Ni6Ga2In (C2/m) / r²SCAN+rVV10 (remark: doubtful: it includes the strain energy of another functional's geometry) / ΔH_f -0.1 eV atom⁻¹
K2SnSeTe (P2_1/m), +0.75% uniaxial deformation along [010] / PBEsol / V/N 38 Å^3/atom
Ba2Sc2O5 (P4/mmm) / MS2 / m_e* 0.72 mₑ
Sc2BiSe (Pmmn) / PET-MAD-S 1.6 (machine-learned potential) / frequency of the lowest Γ-point optical mode (negative values denote imaginary frequencies) 16.67 cm^-1
MgSiAsP (P1), P1 ordered phase, 58% dissimilar pairs / ωB97X / calculated bandgap energy 6.3 eV
1T-platinum disulfide / LMBJ / calculated lowest direct bandgap 1.471 eV
C6H10O6 (C2), at 2 GPa / HSE06+D3 / calculated lowest direct bandgap 6.005 eV
InB4P2As3 (Imm2) / OFR2 / N(E) within ~0.2 eV of E_F 0.100 states/eV per atom
FeIr6Cu (P4/mmm), with the lattice vectors of FePt6Cu / HSE06 / N(E) within ~0.2 eV of E_F 0.672 states/eV per atom / spin polarization near E_F -32.17 % / max. atomic spin moment m_s 3.692 μB
C6Cl2N4S2 (P2_1/c) / HSE06+D3 / V/N 16 Å^3/atom [measured: volume = 15.53 Å³/atom (293 K, diffraction)]
V3Co4Ge4 (Immm) / PBEsol / N(E) within ~0.4 eV of E_F 1.057 states/eV per atom
FePt2Co (Pmmm) / rVV10 (remark: without LO-TO splitting) / highest-frequency Γ mode without LO–TO splitting 222 cm^-1